Computed values

* RbLuCl<sub>4</sub> [P2/c, monoclinic]: G0W0 with spin-orbit coupling theoretical E<sub>gap</sub> 8.48 eV
* RbSrCl3 [R-3], start: r²SCAN: GW (G0W0@r²SCAN) theoretical E<sub>gap</sub> 8.51 eV
* Y5Sc2B13 [Pm]: PBE theoretical E<sub>gap</sub> 0.00 eV
* CsKTeI<sub>4</sub> [P-1, triclinic]: HSE06 theoretical E<sub>gap</sub> 2.29 eV
* MnFe2O4 [Ima2]: r²SCAN+U theoretical E<sub>gap</sub> 1.10 eV [experiment: MnFe2O4 (Fd-3m): optical gap = 1.5 eV (nanostructure, 6 nm, diffuse reflectance)]
* TlCaI<sub>3</sub> [Pm-3m, cubic]: HSE06 theoretical E<sub>gap</sub> 3.41 eV
* Na<sub>4</sub>SnO<sub>4</sub> [P-42<sub>1</sub>c, tetragonal]: r2SCAN theoretical E<sub>gap</sub> 2.68 eV
* SnP<sub>2</sub>S<sub>6</sub> [R3, rhombohedral]: HSE06 theoretical E<sub>gap</sub> 2.16 eV [experiment: band gap = 2.3 eV (layered rhombohedral R3, single crystal, UV-Vis-NIR transmission)]
* Pb<sub>2</sub>ZnWO<sub>6</sub> [Cm, monoclinic]: HSE06 theoretical E<sub>gap</sub> 3.39 eV
* CdXe2Br2 [P-3m1]: HSE06 theoretical E<sub>gap</sub> 4.49 eV
* ZnSb<sub>2</sub>O<sub>6</sub> [P-31m, trigonal]: HSE06 theoretical E<sub>gap</sub> 3.58 eV [experiment: ZnSb2O6 (P42/mnm): band gap = 3.31 eV (single crystal, 295 K, UV-vis absorption edge)]
* Y<sub>2</sub>BiSe<sub>3</sub>I<sub>3</sub> [Pmmn, orthorhombic]: HSE06 theoretical E<sub>gap</sub> 1.60 eV
* Rb<sub>2</sub>Ba(O<sub>2</sub>)<sub>2</sub> [Ibam, orthorhombic]: HSE06 theoretical E<sub>gap</sub> 4.49 eV
* Cs2TiI2Br4 [I4/mmm, no. 139]: HSEsol theoretical E<sub>gap</sub> 2.15 eV [experiment: Cs2TiI2Br4 (alloy, Fm-3m): optical gap = 1.13 eV (indirect optical onset)]
* EuCuAs [P6<sub>3</sub>/mmc, hexagonal]: r²SCAN+rVV10 theoretical E<sub>gap</sub> 0.00 eV [experiment: band gap = 0 eV (hexagonal BeZrSi-type, metallic, no gap)]
* Ti2Cd4O [P-3m1]: HSE06 theoretical E<sub>gap</sub> 0.00 eV